When Mg6Cd15SbTe20 (Cm) is calculated with DFT (LDA) (remark: doubtful), the maximum spin magnetic moment on a single atom is 0.013 μ_B.
When alpha-NiMoO4 is calculated with DFT (LDA), the maximum spin magnetic moment on a single atom is 1.482 μ_B. When it is measured, the ordered moment is 1.45 μB (for Ni, 1.5 K, neutron powder diffraction).
We ran HSE12 on the Ti6WO12(11-20) surface (R-3, #148) (thickness t = 9.0 Å) and found that its maximum spin magnetic moment on a single atom is 0.755 μ_B.
When the CaMnF6(010) surface (C2/m, #12) (thickness t = 5.7 Å) is calculated with r2SCAN+rVV10 (remark: doubtful: the result may have an error that comes from the set-up or the analysis), the maximum spin magnetic moment on a single atom is 2.488 μ_B.
We ran BEEF-vdW on NiBF5 (C2/c, #15) (remark: not the ground state) and found that its maximum spin magnetic moment on a single atom is 1.748 μ_B.
When the scheelite-type EuVO4(001) surface (thickness t = 11.3 Å) is calculated with hybrid DFT (HSE06), the maximum spin magnetic moment on a single atom is 5.963 μ_B.
We ran HSE12s on Sr2MnFeO6 (P4/mmm) and found that its maximum spin magnetic moment on a single atom is 3.843 μ_B.
We ran PBEsol+U on Na12Np4O15N (Cmm2, #35) and found that its maximum spin magnetic moment on a single atom is 2.234 μ_B.
When the (110) surface of Cs2MnCl6 (Fm-3m) (14.3 Å film) is calculated with WC, the maximum spin magnetic moment on a single atom is 2.927 μ_B.
When the AgCoF4(010) surface (Cmmm, #65) (thickness t = 3.6 Å) is calculated with DFT-PBEsol (remark: not the ground state), the maximum spin magnetic moment on a single atom is 2.949 μ_B.
We ran SCAN+rVV10 on BaV2F6 (P-31m) (remark: not the ground state) and found that its maximum spin magnetic moment on a single atom is 2.696 μ_B.
When the (010) surface of Mn2TiS4 (Cm) (6.4 Å film) is calculated with HSE12, the maximum spin magnetic moment on a single atom is 4.171 μ_B.
When perovskite YTiO3 is calculated with LDA+U, the maximum spin magnetic moment on a single atom is 0.856 μ_B. Experiment gives it an ordered moment of 0.77 μB (powder, for Ti, low temperature, neutron diffraction).
When the (110) surface of Fe2NiGa (F-43m) (4.0 Å film) is calculated with DFT (r2SCAN), the maximum spin magnetic moment on a single atom is 3.039 μ_B.
When substitutional antimony on the aluminum site (SbAl) in RuAl2 (Fddd, #70) (1/16 substitution) is calculated with PBEsol+U, the maximum spin magnetic moment on a single atom is 0.018 μ_B.
We ran HSE12s on the NaCuF3(001) surface (Pnma, #62) (thickness t = 8.1 Å) and found that its maximum spin magnetic moment on a single atom is 0.876 μ_B.
We ran SCAN+rVV10 on Mg3IrO6 (R-3, #148) (remark: not the ground state) and found that its maximum spin magnetic moment on a single atom is 1.663 μ_B.
When FeWO4Cl (P4/nmm, #129) is calculated with rVV10 (remark: not the ground state), the maximum spin magnetic moment on a single atom is 3.807 μ_B.
When the K2NaCrH6(110) surface (Fm-3m, #225) (thickness t = 8.5 Å) is calculated with hybrid DFT (HSE06), the maximum spin magnetic moment on a single atom is 3.026 μ_B.
When the YFeF6(001) surface (Fm-3m, #225) (thickness t = 4.1 Å) is calculated with hybrid DFT (HSE06), the maximum spin magnetic moment on a single atom is 4.146 μ_B.
When Ti2MnF9 (P-3m1, #164) is calculated with DFT (r2SCAN), the maximum spin magnetic moment on a single atom is 4.390 μ_B.
We ran HSE12s on the (110) surface of Cs2TlMnCl6 (Fm-3m) (7.5 Å film) and found that its maximum spin magnetic moment on a single atom is 3.955 μ_B.
We ran DFT-PBEsol on Sr2UCu2S5 (C2/m, #12) and found that its maximum spin magnetic moment on a single atom is 1.733 μ_B.
We ran N12 on MnHgC4N4Se4 (I-4, #82) and found that its maximum spin magnetic moment on a single atom is 4.166 μ_B.
We ran AM05 on In substituting for Mo (site 1 of 2) in β′-MoO3 (P21/c) (1 in 8) and found that its maximum spin magnetic moment on a single atom is 0.562 μ_B.
We ran HSE12 on magnetite (Fe3O4) and found that its maximum spin magnetic moment on a single atom is 4.199 μ_B. Experimentally, it has an ordered moment of 4 μB (powder, for Fe, 298 K, A (tetrahedral) site, room temperature uncertain).
We ran DFT-PBEsol on the YTiF6(001) surface (Fm-3m, #225) (thickness t = 8.2 Å) and found that its maximum spin magnetic moment on a single atom is 0.688 μ_B.
When the TlFeBr3(010) surface (Pnma, #62) (thickness t = 3.8 Å) is calculated with DFT (r2SCAN), the maximum spin magnetic moment on a single atom is 3.522 μ_B.
When MnSnF6 (P-1) is calculated with r2SCAN+rVV10 (remark: doubtful: it relaxed to a cell whose proportions differ from the given one's by over 8%), the maximum spin magnetic moment on a single atom is 4.420 μ_B.
We ran PBEsol+SOC on the Cs2RuCl6(110) surface (Fm-3m, #225) (thickness t = 3.6 Å) and found that its maximum spin magnetic moment on a single atom is 1.394 μ_B and its maximum magnitude of the site-projected orbital moment is 0.421 μ_B.
When gamma-MnO2 (C2/m, #12) is calculated with MS0 (remark: not the ground state), the maximum spin magnetic moment on a single atom is 2.736 μ_B. In the lab, MnO2 (P42/mnm) shows an ordered moment of 2.34 μB (for Mn).
We ran HSE12 on the CsCaMnCl6(100) surface (C2, #5) (thickness t = 3.5 Å) and found that its maximum spin magnetic moment on a single atom is 3.782 μ_B.